Computed values

With MACE-MPA-0 (machine-learned potential), we obtain for Mn2Fe3Pt4Ni3 [Amm2] (-3% strain applied along the [001] axis) an energy relative to the unstrained cell of 10.81 meV/atom and a uniaxial stress, positive in tension of -9.220 GPa.
Calculations on NaLaZr2O6 [P4/mmm] with DFT (PBE) yield a mean electron mass of 0.63 electron masses.
With r2SCAN meta-GGA, we obtain for InSc3N4 [Pmm2] a longest distance from Sc to its first shell of neighbours of 2.277 Å.
Calculations on LuV2Fe10 [Immm] with DFT (PBE) yield a volume of 12.7 Å³ per atom.
Experiment gives unstrained HfO2 (P21/c) a volume of 11.53 Å³/atom (diffraction). Calculations on monoclinic HfO2 [P21/c] ((010) plane strained biaxially by -3%) with PET-MAD-S 1.6 (machine-learned potential) yield a volume of 11.1 Å³ per atom.
Calculations on Ge7Si [P3m1] with DFT (PBEsol) yield a lattice constant a of 3.990 Å, a lattice constant c of 13.08 Å, a density of 4.941 g/cm³, a mean distance to the nearest neighbour of 2.435 Å, a shortest distance from Si to its first shell of neighbours of 2.400 Å and a longest distance from Si to its first shell of neighbours of 2.430 Å.
With DFT (PBEsol), we obtain for Sc2NbVAl4Sb4 [C222] ((010) plane strained biaxially by -1.6%) a volume of 18.5 Å³ per atom.
Calculations on ZnB4Ge [Pmmm] with DFT (PBEsol) yield an energy of formation of 0.41 eV per atom.